DFT results

- tetragonal AgCdPO4 (I-4), in the NaCdPO4 lattice: optB88-vdW calculated E_g 1.24 eV
- cubic rubidium gallium hydride RbGaH4 (F-43m), in the CsGaH4 lattice: HISS calculated E_g 6.54 eV
- LiBa2AgBr6 (R3): mBEEF calculated E_g 3.95 eV
- tetragonal Zr-Rh-Li compound ZrRh2Li (P4/mmm): HSE12s calculated E_g 0.00 eV
- monoclinic GeSi7 (Cm), ε_biax = -2.4% in the (001) plane, all other strains zero: LC-ωPBE calculated E_g 5.04 eV
- monoclinic barium beryllium tin oxide BaBeSnO4 (Cm): DFT-r2SCAN calculated E_g 3.32 eV
- tetragonal Rh-Al compound Rh5Al (P4/mmm): DFT-r2SCAN calculated E_g 0.00 eV
- monoclinic barium oxide BaO4 (C2/c): DFT (LDA) calculated E_g 0.00 eV
- cubic titanium arsenide Ti3As4 (I-43d): DFT-HSE06 calculated E_g 0.00 eV
- trigonal InAl2NAs2 (P3m1): SCAN0 calculated E_g 0.98 eV
- YPd3Ga4 (P4/mmm): DFT-r2SCAN calculated E_g 0.00 eV
- hexagonal zirconium telluride ZrTe (P-6m2), -0.75% strain applied along the [11-20] axis: DFT-HSE06 calculated E_g 0.00 eV
- rhombohedral Ta-Nb compound Ta6Nb (R-3): BLYP calculated E_g 0.00 eV
- Nb2GaC MAX phase (P63/mmc), -1.5% biaxial strain in the (0001) plane: mBEEF calculated E_g 0.00 eV
- rhombohedral Al4PAs3 (R3m), biaxially strained by +2% in the (0001) plane: DD-r²SCANH calculated E_g 2.17 eV
- tetragonal HgSn4SeTe4 (I4mm): r²SCAN+rVV10 calculated E_g 0.00 eV
- rhombohedral indium gallium zinc oxide InGaZnO4 (R3m), at 8 GPa: DSH calculated E_g 4.40 eV; vs observed: InGaZnO4 (R-3m) at ambient pressure: band gap 3.27 eV (powder, optical gap)
- Mg2Zn5Se2Te5 (R3m): DFT-HSE06 calculated E_g 1.53 eV
- Sb2SSe2 (C2/m): CAM-B3LYP calculated E_g 3.31 eV; vs observed: Sb2SSe2 (alloy, Pnma): band gap 1.25 eV (nanostructure, optical absorption)
- monoclinic In3GaSeS3 (Pm): DFT-HSE06 calculated E_g 2.53 eV
- trigonal SnGeSi (P-3m1): DFT-HSE06 (remark: doubtful) calculated E_g 0.27 eV
- Heusler NbCo2Al, biaxially strained by -0.8% in the (001) plane: DFT-PBEsol calculated E_g 0.00 eV
- Y2HfNbSi2 (P-4m2), on the lattice of Y2TaNbSi2: OFR2 calculated E_g 0.00 eV
- monoclinic Au2InAlS2Se2 (C2), biaxially strained by -1% in the (010) plane: DFT-PBEsol (remark: doubtful: two programs disagree under PBEsol) calculated E_g 1.51 eV